C, nanosheet, in-plane ε$_{xx}$ = ε$_{yy}$ = -0.8%
functional: AM05
remark: without LO-TO splitting
maximum zone-center phonon frequency (no LO-TO splitting): 1670 1/cm

Cu$_2$ZnPbS$_4$ in I$\bar{4}$
functional: PBE
remark: without LO-TO splitting
maximum zone-center phonon frequency (no LO-TO splitting): 285 1/cm

InAlN$_2$ in Pmc2$_1$, +1.6% (001) biaxial strain
functional: PBE
remark: without LO-TO splitting
maximum zone-center phonon frequency (no LO-TO splitting): 680 1/cm

Mn$_2$PtPd in P4/mmm
functional: PET-OMat-S (machine-learned potential)
remark: not the ground state; without LO-TO splitting
maximum zone-center phonon frequency (no LO-TO splitting): 231 1/cm

MgGa$_2$GeN$_4$ in I$\bar{4}$
functional: PET-OMat-S (machine-learned potential)
remark: without LO-TO splitting
maximum zone-center phonon frequency (no LO-TO splitting): 667 1/cm

YLiOSe in P3m1
functional: PBE
remark: without LO-TO splitting
maximum zone-center phonon frequency (no LO-TO splitting): 476 1/cm

BaAl$_2$B$_2$O$_7$ in R32, +1.5% (0001) biaxial strain
functional: PBEsol
remark: without LO-TO splitting
maximum zone-center phonon frequency (no LO-TO splitting): 1258 1/cm

monoclinic InSe, +2.4% (001) biaxial strain
functional: PET-MAD-S 1.6+D3(BJ) (machine-learned potential)
remark: without LO-TO splitting
maximum zone-center phonon frequency (no LO-TO splitting): 216 1/cm
measured: unstrained InSe (gamma (layered), R3m): highest zone-centre phonon 227 cm⁻¹ (Raman)

YNbO$_4$ in P$\bar{4}$m2
functional: PBE
remark: without LO-TO splitting
maximum zone-center phonon frequency (no LO-TO splitting): 624 1/cm
measured: YNbO4 (M fergusonite (monoclinic), C2/c): highest zone-centre phonon 815 cm⁻¹ (powder, Raman-active modes only, Raman spectroscopy)

LaIn$_6$ in P4/nbm
functional: MACE-MPA-0 (machine-learned potential)
remark: without LO-TO splitting
maximum zone-center phonon frequency (no LO-TO splitting): 169 1/cm

LaZn2 in P6/mmm
functional: PBEsol
remark: without LO-TO splitting
maximum zone-center phonon frequency (no LO-TO splitting): 168 1/cm

Pb$_2$HfZrO$_6$ in P4/mmm, external pressure of 8 GPa
functional: MACE-MPA-0 (machine-learned potential)
remark: without LO-TO splitting
maximum zone-center phonon frequency (no LO-TO splitting): 797 1/cm

BaCa$_2$Sn$_3$O$_9$ in P4/mmm
functional: rigid-ion Morse (force field)
remark: without LO-TO splitting
maximum zone-center phonon frequency (no LO-TO splitting): 797 1/cm

RhPt in R-3m
functional: PBE
remark: without LO-TO splitting
maximum zone-center phonon frequency (no LO-TO splitting): 219 1/cm

GaSe, nanosheet, in-plane ε$_{xx}$ = ε$_{yy}$ = -1.2%
functional: MACE-MPA-0+D3(BJ) (machine-learned potential)
remark: without LO-TO splitting
maximum zone-center phonon frequency (no LO-TO splitting): 294 1/cm

B1 YSe
functional: LDA
remark: without LO-TO splitting
maximum zone-center phonon frequency (no LO-TO splitting): 222 1/cm

rock-salt InAs
functional: revPBE+D3(BJ)
remark: without LO-TO splitting
maximum zone-center phonon frequency (no LO-TO splitting): 133 1/cm
measured: InAs (zinc blende, F-43m): highest zone-centre phonon 217.3 cm⁻¹ (300 K, Raman)

K$_6$AuCuO$_2$ in P$\bar{6}$m2
functional: MACE-MPA-0 (machine-learned potential)
remark: without LO-TO splitting
maximum zone-center phonon frequency (no LO-TO splitting): 359 1/cm

Sc2O3 in R-3c, -3% uniaxial strain along [1-100], other dimensions held
functional: rigid-ion Morse (force field)
remark: without LO-TO splitting
maximum zone-center phonon frequency (no LO-TO splitting): 800 1/cm
measured: unstrained Sc2O3 (Ia-3): highest zone-centre phonon 669 cm⁻¹ (powder, Raman)

LiAlCo$_4$Se$_8$ in F$\bar{4}$3m
functional: r2SCAN
remark: without LO-TO splitting
maximum zone-center phonon frequency (no LO-TO splitting): 371 1/cm

Cu$_2$O in Pn$\bar{3}$m, (110) biaxial strain, ε$_∥$ = +2.4%, ε$_⊥$ = 0
functional: r2SCAN
remark: without LO-TO splitting
maximum zone-center phonon frequency (no LO-TO splitting): 599 1/cm
measured: unstrained Cu2O (Pn-3m): highest zone-centre phonon 79 meV, or 637 cm⁻¹ (Γ4- (Γ15-) mode)

InGaAlAs$_3$ in P3m1
functional: SevenNet-0 (machine-learned potential)
remark: without LO-TO splitting
maximum zone-center phonon frequency (no LO-TO splitting): 289 1/cm

Pb$_3$S$_2$Se in P$\bar{3}$m1
functional: r2SCAN
remark: without LO-TO splitting
maximum zone-center phonon frequency (no LO-TO splitting): 232 1/cm

VAl$_2$ in P6/mmm
functional: revPBE
remark: without LO-TO splitting
maximum zone-center phonon frequency (no LO-TO splitting): 391 1/cm

Ti$_5$HfCN$_5$ in P3m1
functional: GFN1-xTB (tight binding)
remark: without LO-TO splitting
maximum zone-center phonon frequency (no LO-TO splitting): 580 1/cm

CdZnCl4, sheet, +2% biaxial strain in its plane
functional: optB88-vdW
remark: without LO-TO splitting
maximum zone-center phonon frequency (no LO-TO splitting): 230 1/cm

Sr$_2$NbTiO$_6$ in P4/mmm
functional: SevenNet-l3i5 (machine-learned potential)
remark: without LO-TO splitting
maximum zone-center phonon frequency (no LO-TO splitting): 596 1/cm

HgAl$_5$ in P$\bar{6}$m2
functional: PET-OMAD-S (machine-learned potential)
remark: without LO-TO splitting
maximum zone-center phonon frequency (no LO-TO splitting): 300 1/cm

GeSi$_7$ in P$\bar{4}$3m
functional: PET-OMAD-S (machine-learned potential)
remark: without LO-TO splitting
maximum zone-center phonon frequency (no LO-TO splitting): 495 1/cm

HgZn$_3$S$_4$ in Pm, +3% (010) biaxial strain
functional: PBEsol
remark: without LO-TO splitting
maximum zone-center phonon frequency (no LO-TO splitting): 321 1/cm

Cd$_4$S$_2$SeTe in P3m1
functional: r2SCAN
remark: without LO-TO splitting
maximum zone-center phonon frequency (no LO-TO splitting): 287 1/cm

TiWO$_5$ in I4mm
functional: PET-OMAD-S+D3(BJ) (machine-learned potential)
remark: without LO-TO splitting
maximum zone-center phonon frequency (no LO-TO splitting): 1023 1/cm